- Cu3Rh3FeMg7 (P63/mmc): DFT (PBE) a 8.204 Å, unit cell dimension c 8.026 Å
- ScSbSe2Te (R3m): PBE0 calculated lowest direct band-gap energy E_dir 1.263 eV
- ordered GaP0.2Sb0.8 (I-4): PBEsol+D3 calculated lowest direct band-gap energy E_dir 0.335 eV
- In2ScBN4 (P3m1): r2SCAN meta-GGA (remark: without LO-TO splitting) highest-frequency Γ mode without LO–TO splitting 1249 cm⁻¹
- W2Ni (I4/mmm): PET-OMat-S (machine-learned potential) ΔHf 0.27 eV/atom
- ordered In0.5Ga0.5As (P3m1): r²SCAN+SOC (remark: doubtful: the gap is so narrow that the bands may be crossed or inverted) calculated lowest direct band-gap energy E_dir 0.066 eV [observed: In0.5Ga0.5As (alloy, F-43m): band gap 0.72 eV (polycrystal, 300 K, direct, n = 5e16 to 2.5e18 cm-3, photoconductivity)]
- NiCo5HfGe6 (Cmm2), at p = 15 GPa: MACE-MPA-0 (machine-learned potential) volume per atom 12.4 Å³ per atom
- K2NiF4-type ZrBa2O4, +3% [110] uniaxial strain: DFT (PBE) mean transverse normal strain -0.774 %
- NiFeSi2 (P21), +3% [100] uniaxial strain: SevenNet-0 (machine-learned potential) E(ε) − E(0) 3.672 meV/atom, axial stress under uniaxial loading (tensile positive) 3.414 GPa
- Co2Ta9S6 (P-62m), (0001) plane strained biaxially by +1.5%: DFT (PBE) density of states N(E) averaged over approximately EF ± 0.4 eV 0.496 states/eV per atom, E(ε) − E(0) 4.526 meV/atom, mean in-plane stress σ∥ (positive = tensile) 2.802 GPa
- Al2Nb3Mo3C4 (P-3m1), -0.5% [11-20] uniaxial strain: LAK density of states N(E) averaged over approximately EF ± 0.4 eV 0.484 states/eV per atom, E(ε) − E(0) 0.347 meV/atom, axial stress under uniaxial loading (tensile positive) -1.642 GPa
- ordered Zr0.5Ti0.5Si2 (Amm2), +1% [010] uniaxial strain, lateral dimensions fixed: DFT (PBE) electronic density of states at the Fermi level N(EF) 0.212 states/eV per atom, E(ε) − E(0) 1.088 meV/atom, axial stress under uniaxial loading (tensile positive) 2.382 GPa
- ordered Ga0.25Al0.75N (Pm), +3.6% [100] uniaxial strain: DFT (PBEsol) a 5.614 Å, b-axis length 3.100 Å, unit cell dimension c 10.00 Å, ρ 3.943 g/cc, ⟨dNN⟩ 1.908 Å, smallest first-neighbour distance of nitrogen 1.899 Å
- ordered In0.5Al0.5N (P3m1), +1.5% [1-100] uniaxial strain: PET-OMat-S (machine-learned potential) volume per atom 13.4 Å³ per atom
- MnCuO2 (P-1), at p = 2.5 GPa: LDA+U largest single-site spin moment (m_max) 3.715 Bohr magnetons [observed: MnCuO2 (triclinic low-temperature crednerite (C-1 setting), P-1) at ambient pressure: ordered moment 3.03 μB (for Mn, 4 K, neutron powder diffraction)]
- TiMg2SiO6 (R3), -3.6% [0001] uniaxial strain: DFT (PBEsol) hole effective mass mh* harmonically averaged over directions 1.211 m₀, E(ε) − E(0) 10.64 meV/atom, axial stress under uniaxial loading (tensile positive) -9.609 GPa
- InAl2BN4 (Pm): DFT (PBE) hole effective mass mh* harmonically averaged over directions 0.729 m₀
- Ga2AsCl (Pmn21), +1% biaxial strain in the (001) plane: DFT (PBEsol) calculated energy band gap 0.73 eV
- GeSe2 (P3221): MACE-MPA-0 (machine-learned potential) volume per atom 27.4 Å³ per atom
- MAX-phase AlTi2N, (10-10) plane strained biaxially by -0.5%: r2SCAN meta-GGA calculated energy band gap 0.00 eV [observed: unstrained AlTi2N (MAX phase, P63/mmc): band gap 0 eV (a metal, no gap)]
- zinc-blende AlSb, (111) plane strained biaxially by +1.2%: DFT (PBEsol) calculated energy band gap 0.97 eV [observed: unstrained AlSb (zincblende, F-43m): band gap 1.58 eV (300 K)]
- AuAsP2S7 (C2): SevenNet-l3i5+D3(BJ) (machine-learned potential) volume per atom 22.4 Å³ per atom
- Cr3SiO8 (Pmmm): DFT-LDA calculated energy band gap 0.00 eV
- HfCoPt2Si4 (Pm): DFT (PBEsol) volume per atom 14.4 Å³ per atom